Computed values

1. Ge(TeO3)2 (space group P2_1/c, monoclinic): HSE06 calculated lowest direct bandgap 5.55 eV, density ρ 5.05 g/cc, formation energy with respect to competing phases -17 meV per atom
2. lithium cobalt chromium oxide (Li4Co3CrO8) (space group P3m1, trigonal): r2SCAN+U calculated lowest direct bandgap 2.33 eV
3. NaSO3F·H2O (space group Cc, monoclinic): r2SCAN+rVV10 calculated lowest direct bandgap 6.05 eV
4. Cs2AgCdCl6 (space group I4/mmm): r2SCAN calculated lowest direct bandgap 0.45 eV
5. magnesium dichloride (space group Pa-3, cubic): r2SCAN calculated lowest direct bandgap 5.15 eV; vs experiment: MgCl2 (R-3m): band gap 7.5 eV (estimated from Cl K X-ray emission and absorption spectra)
6. BaSr3SbI5 (space group P2/m, monoclinic): HSE06 calculated lowest direct bandgap 1.79 eV
7. KMnVO4 (space group Cmcm): r2SCAN+U calculated lowest direct bandgap 2.94 eV
8. skippenite (Bi2TeSe2) (space group R-3m, rhombohedral): HSE06+D3 calculated lowest direct bandgap 1.04 eV, density ρ 8.07 g/cc; vs experiment: density 7.94 g/cm³ (tetradymite structure, from X-ray cell); Bi2TeSe2 (alloy, R-3m): band gap 0.25 eV (ARPES at 10-80 K)
9. strontium chromium uranium nitride (SrCrU2N5) (space group Immm, orthorhombic): r2SCAN calculated lowest direct bandgap 0.19 eV
10. ZFO (space group I-42d, tetragonal): r2SCAN+U calculated lowest direct bandgap 3.29 eV; vs experiment: ZnFe2O4 (spinel, Fd-3m): smallest direct gap 2.3 eV (optical)
11. cesium bismuth bromide (CsBi2Br7) (space group P4_2/m, tetragonal): HSEsol calculated lowest direct bandgap 3.89 eV, bandgap calculated with spin–orbit coupling (SOC) 3.23 eV, density ρ 4.20 g/cc, formation energy with respect to competing phases 108 meV per atom
12. Li3Sc3Te2O12 (space group R3, rhombohedral): HSE06 calculated lowest direct bandgap 5.54 eV
13. Ti2O3(SO4) (space group C2/m): HSE06 calculated lowest direct bandgap 4.95 eV, density ρ 2.91 g/cc, formation energy with respect to competing phases 85 meV per atom
14. NaSi2N3 (space group Cmc21): r2SCAN+rVV10 calculated lowest direct bandgap 5.00 eV
15. K2FeGeTe4 (space group C2, monoclinic): r2SCAN calculated lowest direct bandgap 0.53 eV
16. nitrate radical (space group Cmme, orthorhombic): HSE06 calculated lowest direct bandgap 2.89 eV